DFT results

When delta-Al<sub>3</sub>Ni<sub>2</sub> (species: O2) is calculated with r2SCAN, the energy given off on taking up O2 is 10.43 eV per molecule and the mass that the first step takes up as O2 is 4.0 %.
We ran PBE on tetragonal Na₄CoO₄ (space group No. 114) and found that its magnetic moment is 0.00 μB/atom.
We ran HSEsol on Cd<sub>2</sub>InK<sub>2</sub>P<sub>3</sub> (space group No. 38) and found that its magnetic moment is 0.00 μB/atom.
When Ba<sub>2</sub>BiCs<sub>2</sub>I<sub>3</sub> (space group No. 166) is calculated with r2SCAN+rVV10, the density is 4.63 g/cm³, the energy above competing phases is 25 meV/atom and the cohesive energy is 3.28 eV/atom.
When Rb₂LiYBr₆ elpasolite is calculated with r2SCAN, the formation energy is -2.04 eV/atom.
When PrB2O4Br (space group P-1) is calculated with PBE (remark: 4f moments left out), the magnetic moment is 0.00 μB/atom.
When BLuS<sub>3</sub> (space group No. 167) (NSP calculation) is calculated with r2SCAN, the density is 4.49 g/cm³ and the cohesive energy is 5.21 eV/atom.
We ran r2SCAN+D4 on F<sub>5</sub>LiOTe (space group No. 12) and found that its theoretical band gap is 3.90 eV.
When NpNiGa5 (space group P4/mmm) is calculated with r2SCAN, the theoretical band gap is 0.00 eV.
We ran r2SCAN+U+rVV10 on Ca<sub>2</sub>H<sub>3</sub>MnO<sub>5</sub> (space group No. 2) and found that its magnetic moment is 0.00 μB/atom.
We ran r2SCAN on Cu<sub>3</sub>Sn (space group No. 194) and found that its volume is 14.1 Å³/atom. In experiments on Cu3Sn (Cmcm), the volume is 14.28 Å³/atom (293 K, diffraction).
We ran PET-OMat on TiFeCo2 (space group Fm-3m) (temperature: 1200) and found that its mean linear thermal expansion from 300 K to 1200 K in dynamics under a universal potential is 9.4 10⁻⁶/K and its largest less least expansion among the cell's axes, from 300 K to 1200 K, in dynamics under a universal potential is 0.0 10⁻⁶/K.
When Al<sub>2</sub>LaRu<sub>2</sub> (space group No. 139) is calculated with r2SCAN, the density is 6.86 g/cm³, the cohesive energy is 5.24 eV/atom and the states at Fermi level is 0.565 per eV per atom.
We ran r2SCAN on CuGe2P3 (space group Cc) and found that its theoretical band gap is 0.18 eV. In experiments on CuGe2P3 (phase not stated), the band gap is 0.9 eV (298 K).
We ran r2SCAN+D4 on GeH3Cl (space group Cmc21) and found that its lattice energy is 40.2 kJ/mol.
When Ba2FeO3Br (space group P4/nmm) is calculated with r2SCAN+U+rVV10, the magnetic moment is 0.00 μB/atom.